Calculated properties

compound, symmetry, system, functional, remark, calculated band gap [eV], observed
Y4InS3, I4/mmm, -, HSE06 hybrid DFT, -, 0.0, -
AsS2, C2/m, "+2% uniaxial strain along [010], other dimensions held", HSE06+D3, -, 1.5, -
Pt3AgCu4, Pmm2, -, HSE06 hybrid DFT, -, 0.0, -
Al2Ti2O7, "C2/c, no. 15", -, HSE12, -, 5.8, -
Mg4Pt2Ag, "R-3m, no. 166", -0.8% biaxial strain in the (0001) plane, MN12-L, -, 0.0, -
Co21B6Sn2, "Fm-3m, no. 225", -, DFT (PBEsol), -, 0.0, -
C36H30S6, "P-1, no. 2", -, PBE0-1/3, -, 2.8, -
Cu3Al, P63/mmc, -, HSE06 hybrid DFT, -, 0.0, -
MgVO3, "Cmcm, no. 63", +0.8% biaxial strain in the (100) plane, r2SCAN meta-GGA, -, 1.8, -
CsBaI3, "Cmcm, no. 63", -, PBEsol0, -, 5.4, -
RbCsAg2Te2, "P-3m1, no. 164", -, HSE06 hybrid DFT, -, 1.3, -
chalcopyrite magnesium germanium diphosphide, -, +1% biaxial strain in the (001) plane, HSE06 hybrid DFT, -, 2.0, "unstrained MgGeP2 (sphalerite, F-43m): band gap 2.0 eV"
La4BiSbSe2, "P2/m, no. 10", -, PBEsol+SOC, -, 0.0, -
Li2WF6, "P-31c, no. 163", -, DFT (PBEsol), -, 0.0, -
PdAl2, "Fm-3m, no. 225", -, DFT (PBEsol), -, 0.0, -
SrRuO3 (monostrontium ruthenate), "P63mc, no. 186", at 5 GPa, HSE06 hybrid DFT, -, 0.0, "SrRuO3 (phase not stated) at ambient pressure: band gap 0 eV (metallic, no gap)"
SnW2O8, P-3m1, -, LDA+U, -, 3.9, -
stannite copper iron tin sulphide, -, -, DFT (PBEsol), not the ground state, 0.0, "band gap 1.39 eV (tetragonal stannite, powder, UV-Vis-NIR absorption)"
InGaB4As6, Cm, -1% uniaxial strain along [001], PBE0, -, 1.5, -
C4H12I2CuN20, "P4nc, no. 104", -, HISS, -, 3.4, -
Hg3Zn3Se4Te2, "P3m1, no. 156", +3% biaxial strain in the (0001) plane, optB88-vdW, -, 0.0, -
ScPt2Ga, "P4/mmm, no. 123", -, HSE06 hybrid DFT, -, 0.0, -
YSn2, "I41/amd, no. 141", -, r2SCAN meta-GGA, -, 0.0, -
Cr3Ni, "Pm-3n, no. 223", -, PBEsol+SOC, -, 0.0, -
IrNiFe2Ag3, "Cm, no. 8", -, HSE06 hybrid DFT, -, 0.0, -
AgYTe2, "I-42d, no. 122", -, SCAN, -, 1.9, -
Ba3RhC3N3, "P63/m, no. 176", -, HSE06 hybrid DFT, -, 1.0, -
Na3VTe4, "R3m, no. 160", at 6 GPa, r2SCAN meta-GGA, doubtful: so small a gap may close between the k-points, 0.1, -
Ba2CuO2Cl2, "I4/mmm, no. 139", on the lattice of Sr2CuO2Cl2, r2SCAN+rVV10, -, 0.0, -
Tl2SeCl4Br2, I4/mmm, -3% biaxial strain in the (001) plane, DFT (PBEsol), -, 1.8, -
C8H7NS2, P21, -, DFT-LDA, -, 1.1, -
InBiSb2S3Te3, "Cm, no. 8", Cm order with 67% unlike pairs, PBE0, -, 1.4, -